First-principles data

WGe$_{2}$ (space group #139) was studied in WC+SOC, where its density of electronic states g(E) within roughly 0.2 eV on either side of the Fermi level equals 0.283 states/eV per atom and its avg. Fermi velocity v$_{F}$ equals 4.351 10⁵ m/s. Within DFT (PBEsol), Sc2PdAu (space group Fm-3m) is found to have a density of electronic states g(E) within roughly 0.2 eV on either side of the Fermi level of 0.788 states/eV per atom and an avg. Fermi velocity v$_{F}$ of 5.168 10⁵ m/s. ZrZn3 (space group Pm-3m) was studied in r²SCAN+SOC, where its density of electronic states g(E) within roughly 0.2 eV on either side of the Fermi level equals 0.614 states/eV per atom and its avg. Fermi velocity v$_{F}$ equals 4.634 10⁵ m/s. ZnAl3 (space group C2/m) was studied in HSE06 hybrid DFT, where its density of electronic states g(E) within roughly 0.2 eV on either side of the Fermi level equals 0.321 states/eV per atom and its avg. Fermi velocity v$_{F}$ equals 13.48 10⁵ m/s. Within DFT (PBEsol), Al$_{3}$AuAg$_{2}$Zr$_{3}$ (space group #189) (on the lattice of Zr3Rh2AuAl3) is found to have a density of electronic states g(E) within roughly 0.2 eV on either side of the Fermi level of 0.556 states/eV per atom. CuRh$_{2}$Y$_{2}$ (space group #71) was studied in HSEsol, where its density of electronic states g(E) within roughly 0.2 eV on either side of the Fermi level equals 0.382 states/eV per atom. Within DFT (PBEsol), Al$_{2}$Ru$_{5}$Ta$_{2}$Ti (space group #123) is found to have a density of electronic states g(E) within roughly 0.2 eV on either side of the Fermi level of 0.359 states/eV per atom, a Voigt–Reuss–Hill shear modulus of 120.3 GPa, a Young's modulus (Voigt–Reuss–Hill average) of 309.1 GPa, a single-crystal elastic constant C11 of 422.8 GPa, a single-crystal elastic constant C12 of 135.7 GPa and a single-crystal elastic constant C13 of 151.1 GPa. CoRh2Ni (space group I-4m2) (on the lattice of CoRh2Pt) was studied in DFT (PBEsol), where its density of electronic states g(E) within roughly 0.2 eV on either side of the Fermi level equals 1.851 states/eV per atom, its avg. Fermi velocity v$_{F}$ equals 2.106 10⁵ m/s, its DOS spin polarization near E$_{F}$ equals -13.41 % and its largest atomic spin magnetic moment equals 1.884 μB. Within DFT (PBEsol), CaSc2Ni3 (space group P4/mmm) is found to have a density of electronic states g(E) within roughly 0.2 eV on either side of the Fermi level of 0.666 states/eV per atom. Au$_{2}$PdTi (space group #59) was studied in HSE06 hybrid DFT, where its density of electronic states g(E) within roughly 0.2 eV on either side of the Fermi level equals 0.411 states/eV per atom. MoNbSi (space group #69) was studied in DFT (PBEsol), where its density of electronic states g(E) within roughly 0.2 eV on either side of the Fermi level equals 0.829 states/eV per atom, its Voigt–Reuss–Hill shear modulus equals 111.4 GPa, its Young's modulus (Voigt–Reuss–Hill average) equals 287.4 GPa, its Drude ħω_p (rms average over x, y and z) equals 4.261 eV, its ρ$_{0λ}$ averaged over transport directions equals 10.49 10⁻¹⁶ Ω m² and its Poisson's ratio (Voigt–Reuss–Hill average) equals 0.290. Sr2NiCuP2 (space group P-6m2) was studied in DFT (PBEsol), where its density of electronic states g(E) within roughly 0.2 eV on either side of the Fermi level equals 0.386 states/eV per atom, its Voigt–Reuss–Hill shear modulus equals 48.01 GPa, its Young's modulus (Voigt–Reuss–Hill average) equals 120.2 GPa, its single-crystal elastic constant C11 equals 168.1 GPa, its single-crystal elastic constant C12 equals 62.89 GPa and its single-crystal elastic constant C13 equals 40.32 GPa. PdV$_{2}$Si$_{2}$ (space group #71) (on the lattice of Ti2PdSi2) was studied in DFT (PBEsol), where its density of electronic states g(E) within roughly 0.2 eV on either side of the Fermi level equals 0.674 states/eV per atom. TaNbRu (space group Fmmm) was studied in DFT-LDA, where its density of electronic states g(E) within roughly 0.2 eV on either side of the Fermi level equals 1.028 states/eV per atom. Within SCAN, AuPdTi (space group #107) (-1.5% biaxial strain in the (110) plane) is found to have a density of electronic states g(E) within roughly 0.2 eV on either side of the Fermi level of 0.417 states/eV per atom, an avg. Fermi velocity v$_{F}$ of 4.336 10⁵ m/s, an energy difference ΔE with respect to the unstrained lattice of 9.004 meV per atom and a mean in-plane normal stress in the tension-positive convention of -6.567 GPa. W5Ag (space group Cmmm) was studied in optB88-vdW, where its density of electronic states g(E) within roughly 0.2 eV on either side of the Fermi level equals 0.906 states/eV per atom. In$_{2}$Ag$_{2}$Se$_{3}$S (space group #6) (+1% uniaxial strain along [010]) was studied in LAK, where its density of electronic states g(E) within roughly 0.2 eV on either side of the Fermi level equals 0.033 states/eV per atom. Within WC, SnZnCa (space group #216) is found to have a density of electronic states g(E) within roughly 0.2 eV on either side of the Fermi level of 0.137 states/eV per atom. Within BEEF-vdW, AgCa$_{2}$ (space group #139) is found to have a density of electronic states g(E) within roughly 0.2 eV on either side of the Fermi level of 0.960 states/eV per atom, an avg. Fermi velocity v$_{F}$ of 4.089 10⁵ m/s, a Drude ħω_p (rms average over x, y and z) of 4.418 eV, an intraband plasma energy for polarisation parallel to the basal plane of 4.356 eV, a c-axis Drude plasma frequency of 4.541 eV and a ρ$_{0λ}$ averaged over transport directions of 14.30 10⁻¹⁶ Ω m². Within AM05, Ta2W2MoN5 (space group P3m1) is found to have a density of electronic states g(E) within roughly 0.2 eV on either side of the Fermi level of 0.400 states/eV per atom. Within r²SCAN+D3(BJ), Sn$_{2}$HfTe$_{6}$ (space group #164) (-1% biaxial strain in the (0001) plane) is found to have a density of electronic states g(E) within roughly 0.2 eV on either side of the Fermi level of 0.251 states/eV per atom, an energy difference ΔE with respect to the unstrained lattice of 1.708 meV per atom and a mean in-plane normal stress in the tension-positive convention of -0.925 GPa. HfZr4 (space group Immm) was studied in r2SCAN meta-GGA (remark: doubtful: the cells may differ in a second way, such as a distortion that only some of them made, so their differences needn't come from the stated change), where its density of electronic states g(E) within roughly 0.2 eV on either side of the Fermi level equals 0.821 states/eV per atom. Within N12, SnZnNb$_{4}$C$_{2}$ (space group #187) is found to have a density of electronic states g(E) within roughly 0.2 eV on either side of the Fermi level of 0.494 states/eV per atom. Al$_{2}$Pt$_{3}$La (space group #191) was studied in DFT (PBEsol), where its density of electronic states g(E) within roughly 0.2 eV on either side of the Fermi level equals 0.324 states/eV per atom. Within WC, NbO (space group #221) (at 10 GPa) is found to have a density of electronic states g(E) within roughly 0.2 eV on either side of the Fermi level of 0.375 states/eV per atom. Within r²SCAN-L, RuSeF (space group #156) (on the lattice of RuSF) is found to have a density of electronic states g(E) within roughly 0.2 eV on either side of the Fermi level of 0.516 states/eV per atom, an avg. Fermi velocity v$_{F}$ of 1.055 10⁵ m/s, a DOS spin polarization near E$_{F}$ of -98.60 % and a largest atomic spin magnetic moment of 0.925 μB. TiNb2Ru3 (space group P4/mmm) was studied in HSE06 hybrid DFT, where its density of electronic states g(E) within roughly 0.2 eV on either side of the Fermi level equals 0.856 states/eV per atom. Within vdW-DF-cx, AlGaHf (space group #129) is found to have a density of electronic states g(E) within roughly 0.2 eV on either side of the Fermi level of 0.383 states/eV per atom. Ni$_{4}$ZrHfB$_{4}$ (space group #65) (+3.6% shear strain between [001] and [010]) was studied in DFT-LDA, where its density of electronic states g(E) within roughly 0.2 eV on either side of the Fermi level equals 0.546 states/eV per atom. Experimentally, CoFe0.5Al0.5 (Pm-3m) has an ordered moment of 2.68 μB (film, 10 nm, for Fe, 300 K, XMCD sum rules). L21 AlFeCo$_{2}$ was studied in DFT (PBEsol), where its density of electronic states g(E) within roughly 0.2 eV on either side of the Fermi level equals 0.280 states/eV per atom, its avg. Fermi velocity v$_{F}$ equals 6.003 10⁵ m/s, its DOS spin polarization near E$_{F}$ equals 54.74 % and its largest atomic spin magnetic moment equals 2.729 μB. Within DFT-LDA, GaPtTi$_{6}$ (space group #200) is found to have a density of electronic states g(E) within roughly 0.2 eV on either side of the Fermi level of 1.318 states/eV per atom. Within r2SCAN meta-GGA, Ru$_{3}$Ir (space group #194) (remark: doubtful) is found to have a density of electronic states g(E) within roughly 0.2 eV on either side of the Fermi level of 0.829 states/eV per atom.